Calculated properties

formula  space group  system  theory  remark  result  measured
ZrSnO₄ (zirconium tin oxide)  P3̄m1, #164  (0001)-plane biaxial strain: +1.5%  GGA-PBE  -  calculated band gap 1.95 eV  -
cubic CaSnO₃  -  -  optB88-vdW  -  bulk modulus 140 GPa  CaSnO3 (Pnma): bulk modulus 163 GPa (high-pressure diffraction)
Si₂VMo₂N₅  R3m, #160  -  HSE06 hybrid DFT  -  calculated band gap 0.00 eV  -
Mn-Fe-Co compound MnFe₂Co₂  Imm2, #44  ε_[100] = -3%, uniaxial  MEAM (force field)  -  volume 11.5 Å³ per atom  -
beta-H₂CdO₂  -  ε_[0001] = -1%, uniaxial  r2SCAN+D3(BJ)-ATM  -  volume 9.7 Å³ per atom  unstrained H2CdO2 (Cm): volume 9.85 Å³/atom (diffraction)
PbNi₃SnS₂ (lead nickel tin sulfide)  R3̄m, #166  (0001)-plane biaxial strain: +1.2%  GGA-PBE  -  lattice constant a 5.591 Å; lattice constant c 13.75 Å; density 7.576 g/cm³; mean distance to the nearest neighbour 2.366 Å; shortest distance from Sn to its first shell of neighbours 2.796 Å; longest distance from Sn to its first shell of neighbours 2.796 Å  -
GeSi7C8  P3m1  +1.5% shear strain between [1-100] and [0001]  GGA-PBEsol  -  calculated smallest direct gap 3.178 eV  -
rock salt YSe  Fm3̄m, #225  -  GGA-PBE  -  density of states within about 0.2 eV of the Fermi level 0.522 states/eV per atom; mean Fermi velocity 8.099 10⁵ m/s  -
ZrTi7N4  Amm2  -2% uniaxial strain along [001]  PET-MAD-S 1.6 (machine-learned potential)  -  lowest optical phonon at the zone centre (negative if imaginary) 127.0 cm⁻¹  -
Re-Cr compound Re₂Cr  P3̄m1, #164  -  GGA-PBE  -  volume 14.1 Å³ per atom  -
hexagonal BaBr₂  P6̄2m, #189  -  GGA-PBEsol  -  shear modulus (Hill average) 13.04 GPa; Young's modulus (Hill average) 34.46 GPa; elastic constant C11 50.36 GPa; elastic constant C12 27.84 GPa; elastic constant C13 22.85 GPa  -
Bi4SeTe5  -  sheet  PBE+D3(BJ)  -  electron affinity 4.48 eV  -
InAlAsSb  Pmm2, #25  (100)-plane biaxial strain: +1.5%  GGA-PBE  without LO-TO splitting  highest zone-center phonon 310 cm⁻¹  -
Cu2O  Pn-3m  +2.4% biaxial strain in the (110) plane  GGA-PBEsol  -  lowest optical phonon at the zone centre (negative if imaginary) 57.23 cm⁻¹  -
InAlPSb  Pmm2, #25  (001)-plane biaxial strain: -1%  GGA-PBE  without LO-TO splitting  highest zone-center phonon 358 cm⁻¹  -
CaMnSe₂ (calcium manganese selenide)  I4₁/amd, #141  -  GGA-PBE  doubtful  hole mass (harmonic mean over directions) 0.551 m_e; largest spin moment on one atom 4.332 μB  -
Mg₂NiSi₂O₇  P4̄2₁m, #113  -  r2SCAN meta-GGA  -  magnetic moment 0.00 μB per atom  -
TiHf2TaO8  P2  -  GGA-PBEsol  -  density 7.559 g/cm³; mean distance to the nearest neighbour 1.997 Å; lattice constant a 5.573 Å; lattice constant b 5.568 Å; lattice constant c 5.764 Å; β of the conventional cell 118.8 °  -
Ta₃Si (tantalum silicide)  Pm3̄n, #223  at the lattice parameters of V₃Si  PET-OMat-S (machine-learned potential)  -  lowest optical phonon at the zone centre (negative if imaginary) 133.7 cm⁻¹  -
TiVO₄ (titanium vanadium oxide)  Cmmm, #65  -  GGA-PBEsol  -  density of states within about 0.2 eV of the Fermi level 0.464 states/eV per atom; spin polarisation near the Fermi level 97.34 %; largest spin moment on one atom 0.917 μB  -
NiCoSi₄ (nickel cobalt silicide)  R3̄m, #166  under 16 GPa  LAK  -  volume 11.9 Å³ per atom  -
GeSnO2  Cmc21  -  rVV10  -  formation energy -1.26 eV per atom  -
Bi3AsSe6  -  sheet, +4.8% uniaxial strain along a shortest lattice vector  PBE0@PBE  doubtful  ionization energy 6.64 eV  -
InGa2Al3N6  Pm  -  GGA-PBEsol  without LO-TO splitting  highest zone-center phonon 749 cm⁻¹  -
In₃B₅N₈  Pmm2, #25  -  r2SCAN meta-GGA  -  calculated smallest direct gap 0.593 eV  -
SnWO5  I4mm  -  MACE-MPA-0 (machine-learned potential)  without LO-TO splitting  highest zone-center phonon 929 cm⁻¹  -
Bi₇Br₃ (bismuth bromide)  C2/m, #12  -  GGA-PBEsol  -  density of states at the Fermi level 0.497 states/eV per atom  -
SiWO₅  Amm2, #38  -  DFT-LDA  -  calculated band gap 0.00 eV  -
Ba4GdAs2P2  Cmce  -  PBE+U  -  largest spin moment on one atom 6.920 μB  -
MgCdS₂ (magnesium cadmium sulfide)  R3m, #160  (0001)-plane biaxial strain: -1%  GGA-PBEsol  -  hole mass (harmonic mean over directions) 0.450 m_e; energy relative to the unstrained cell 1.657 meV/atom; mean in-plane stress, positive in tension -1.022 GPa  -
LaSc₂SbO₆  R32, #155  -  GGA-PBE  -  formation energy -2.85 eV per atom  -
ZrTi₂PtSi₄ (zirconium titanium platinum silicide)  Pm, #6  (001)-plane biaxial strain: -1.5%  PET-OMat-S (machine-learned potential)  -  volume 15.7 Å³ per atom  -